dhcp lanthanum metal (P6_3/mmc, #194)
functional: PBE+D3
isotropic modulus of rigidity: 18.4 GPa
orientation-averaged Young's modulus: 44.7 GPa
Poisson coefficient ν in the isotropic approximation: 0.218
C11: 53.9 GPa
C12: 18.3 GPa
C13: 8.7 GPa
experimental value: shear modulus 14.3 GPa (α, 298 K), Young's modulus 38.4 GPa (hexagonal, 298 K), Poisson's ratio 0.28 (α, 298 K)

cobaltous fluoride (CoF2) (P4_2/mnm, #136)
functional: optB88-vdW
unit-cell parameter a: 4.687 Å
lattice constant c: 3.209 Å
experimental value: a = 4.7, c = 3.18 Å (rutile)

C15 TaV2 (Fd-3m)
functional: r²SCAN
total magnetic moment per atom: 0.00 μ_B/atom

CoNb2O6 (Pbcn)
functional: PBE+U
static dielectric constant: 28.1
experimental value: static permittivity 21.4 (298 K, component 22, at 5-500 kHz)

L21 Fe2MnSi
functional: B3LYP
total magnetic moment per atom: 0.07 μ_B/atom
experimental value: saturation moment per atom 0.44 μB (L21, spontaneous magnetisation at 4.2 or 5 K)

hcp elemental erbium
functional: GGA-PBEsol
remark: 4f moments left out
Er spin moment: 0.00 μ_B
experimental value: ordered moment 9 μB (hcp, for Er, neutron diffraction)

1T-TiSe2 (P-3m1)
functional: AM05, Reuss's bound, as under hydrostatic pressure
B0: 8 GPa

dilithium tungstate-I
functional: PBE0
mean atomic volume: 13.7 Å^3/atom
experimental value: volume 13.61 Å³/atom (diffraction)